DFT results

DFT (PBEsol) gives Pb₃Sn₂MgS₆ [#12] a volume per atom of 23.7 Å³ per atom. DFT (PBEsol) gives Sn2Ge2As3P [C2] a volume per atom of 23.4 Å³ per atom. In the lab, unstrained C5FeO5 (C2/c) shows a volume of 16.01 Å³/atom (diffraction). HSE06+D3 predicts that C5FeO5 [C2/c] (-2% biaxial strain in the (001) plane) has a volume per atom of 15.6 Å³ per atom. DFT (PBEsol) predicts that GeSi4C4Sn [Cm] has a volume per atom of 13.0 Å³ per atom. rev-vdW-DF2 predicts that InGaCl₆ [#5] has a volume per atom of 24.7 Å³ per atom. PET-MAD-S 1.6 (machine-learned potential) predicts that Ag₂ZnSc₂S₅ [#8] has a volume per atom of 23.2 Å³ per atom. DFT (PBEsol) predicts that A15 Mo₃Ge (at a pressure of 6 GPa) has a volume per atom of 14.5 Å³ per atom. PET-OMAD-S (machine-learned potential) predicts that Nb5Se4 [I4/m] (-1.5% uniaxial strain along [100]) has a volume per atom of 18.3 Å³ per atom. PET-OMat-S (machine-learned potential) gives NbV₄Ni [#216] a volume per atom of 14.2 Å³ per atom. DFT (PBEsol) gives Ca₃GeO₅ [#215] (biaxial ε∥ = -1.5%, (001) plane) a volume per atom of 14.1 Å³ per atom. MACE-MPA-0 (machine-learned potential) predicts that Au₂InSn [#166] (remark: doubtful: it relaxed to a cell whose proportions differ from the given one's by over 8%) has a volume per atom of 23.9 Å³ per atom. DFT (PBEsol) gives Fe₃Co₃Pt₂Ni₂ [#6] a volume per atom of 11.8 Å³ per atom. r2SCAN+rVV10 gives InB2P3 [P63/m] a volume per atom of 19.0 Å³ per atom. DFT (r2SCAN) predicts that Ba₂VO₃H [#71] (at a pressure of 3 GPa) has a volume per atom of 14.5 Å³ per atom. Experiment gives unstrained Zn3P2 (P42/nmc) a volume of 18.59 Å³/atom (diffraction). DFT (r2SCAN) gives α-Zn₃P₂ [#137] (biaxial ε∥ = -2%, (001) plane) a volume per atom of 17.9 Å³ per atom. hybrid DFT (HSE06) gives WIr2 [C2/m] a volume per atom of 14.5 Å³ per atom.